[HSE06] BaCaBiBr in R-3m, (10-11) surface, 13.5 Å film: electron affinity (EA) = 1.84 eV
[HSE06] SnS in P2₁2₁2₁, no. 19: volume per atom = 26.5 A^3/atom; vs measured: SnS (Pnma): volume 24.19 Å³/atom (diffraction)
[HSE06] Pd₂TiSb in P4/mmm, no. 123, substitutional arsenic impurity at the antimony site, 1 out of 8: density of states within about 0.4 eV of the Fermi energy = 0.430 states/eV per atom
[PBEsol+DMFT] Cr₂NiS₄ in I4₁/amd, no. 141, substitutional zinc impurity at the nickel site, 1 out of 4: highest long-lived on-site d-electron moment in the paramagnetic (PM) phase = 2.807 Bohr magnetons, maximum short-time (τ = 0) d-shell moment = 3.115 Bohr magnetons
[SOGGA] NbLiSO in C2/m, no. 12 (remark: doubtful: the cells may differ in a second way, such as a distortion that only some of them made, so their differences needn't come from the stated change): calculated bandgap energy = 0.52 eV
[r2SCAN] double perovskite OsNiBa₂O₆, substitutional nitrogen impurity at the oxygen site, 1 out of 24: a = 8.038 angstrom, average of the 2 shortest interatomic distances from the doping site = 1.920 angstrom, ΔV_atom/V_atom = 0.081 %
[r2SCAN] Zr3GeO8 in I-42m, neutral Ge-on-Zr antisite (4-fold site), 24-atom cell, from the pure elements: formation energy = 6.24 eV
[HSE06] Sr₃B₂O₆ in R-3c, no. 167, substitutional silicon impurity at the boron site, 1 out of 8: a = 9.087 angstrom, c-axis length = 12.76 angstrom, average of the 3 shortest interatomic distances from the doping site = 1.619 angstrom, ΔV_atom/V_atom = 1.554 %